Computed values

- RuPN (P2_1/c, #14): PBEsol volume 11.4 Å³ per atom
- VMoNi14 (Imm2, #44): r2SCAN volume 10.8 Å³ per atom
- Ru3Rh2Co2 (R-3m, #166): MACE-MPA-0 (machine-learned potential) volume 13.3 Å³ per atom
- V5MnFe4 (P4/mmm): PBEsol (remark: doubtful) magnetic moment 0.29 μB per atom
- Cr3NbHf2N6 (P3m1, #156), at 2.5 GPa: HSE06 density of states within about 0.4 eV of the Fermi level 0.169 states/eV per atom, spin polarisation near the Fermi level -33.71 %, largest spin moment on one atom 2.677 μB
- W4AgRhAl6 (P-3m1, #164): r2SCAN density of states within about 0.4 eV of the Fermi level 0.338 states/eV per atom
- Pb2Ti2O5 (Pmmm): r2SCAN calculated band gap 0.00 eV
- PbCd3S3Se (R3m, #160): M06-SX calculated band gap 1.90 eV
- AgIn (Pm-3m): r2SCAN density 8.923 g/cm³, mean distance to the nearest neighbour 2.997 Å, lattice constant a 3.461 Å, shortest distance from Ag to another atom 2.997 Å
- C10H4Cl2N4S4 (P2_1/c, #14): PET-OMat-S+D3(BJ) (machine-learned potential) volume 13.9 Å³ per atom; vs experimental value: volume = 14.43 Å³/atom (293 K, diffraction)
- R-Nb2O5, -1.2% uniaxial strain along [001]: r2SCAN electron effective mass 0.60 electron masses; vs experimental value: Nb2O5 (α): electron mass = 4 m_e (oxygen-deficient, n-type, Seebeck effect)
- 1T-HfS2 (P-3m1): BEEF-vdW elastic constant C33 21.51 GPa, elastic constant C44 4.21 GPa, Poisson's ratio (Hill average) 0.233
- CaLa2ZrO6 (R-3, #148): r2SCAN volume 14.9 Å³ per atom
- Mg4Sn3GeSb8 (P1, #1): TPSS (remark: doubtful: it includes the strain energy of another functional's geometry) formation energy -0.12 eV per atom
- SiO2 (P6_222, #180), -2.4% uniaxial strain along [0001]: evGW@r²SCAN calculated band gap 9.78 eV; vs experimental value: unstrained SiO2 (phase not stated): band gap = 9.0 eV (300 K)
- TiRhAgSn (F-43m, #216): LDA volume 16.0 Å³ per atom
- Heusler VCo2Ga: PET-OMat-S (machine-learned potential) volume 12.0 Å³ per atom; vs experimental value: volume = 12.08 Å³/atom (diffraction)
- L12 AlCo3, +3% biaxial strain in the (001) plane: PBEsol+DMFT largest lasting moment of a d shell in the paramagnet 0.760 μB, largest instantaneous moment of a d shell 1.564 μB, mass enhancement of the quasiparticles 2.059
- Cu2Cr3NbS8 (R-3m, #166): WC magnetic moment 0.60 μB per atom
- K6Fe2O5 (Cm, #8): PBEsol+U magnetic moment 0.00 μB per atom
- NbRu6Si5 (Cmmm, #65): PBEsol (remark: without LO-TO splitting) highest zone-center phonon 428 cm⁻¹
- WC-type VC: HSE06 magnetic moment 0.45 μB per atom
- Pt4Mn3Fe (I4/mmm, #139): r2SCAN (remark: not the ground state; without LO-TO splitting) highest zone-center phonon 253 cm⁻¹
- TaAu3 (Pmmn, #59): HISS volume 17.0 Å³ per atom
- Mg2Pt9Ni (P4/mmm, #123): r²SCAN+rVV10 calculated band gap 0.00 eV
- BaPbBr (R-3m, #166): rev-vdW-DF2 calculated band gap 0.00 eV
- TaRu3 (Pm-3m, #221), on the lattice of VRu3: HISS bulk modulus 470 GPa
- Mg2Sc2Pd3Pt9 (Fmm2): optB88-vdW (remark: doubtful: it includes the strain energy of another functional's geometry) energy relative to the I4/mmm order -0.119 meV/atom
- Ge2In2S5 (P-3m1, #164): LDA (remark: doubtful: it includes the strain energy of another functional's geometry) formation energy -0.52 eV per atom
- Mn23C6 (Fm-3m, #225): PBEsol (remark: doubtful) magnetic moment 0.38 μB per atom
- Sc4CoCu3 (P4/mmm, #123): HSE06 transverse speed of sound in a polycrystal 2.956 km/s, elastic Debye temperature 379.8 K
- MoPt4 (I4/m), -1.2% biaxial strain in the (001) plane: r2SCAN density of states within about 0.2 eV of the Fermi level 0.879 states/eV per atom, energy relative to the unstrained cell 5.440 meV/atom, mean in-plane stress, positive in tension -4.816 GPa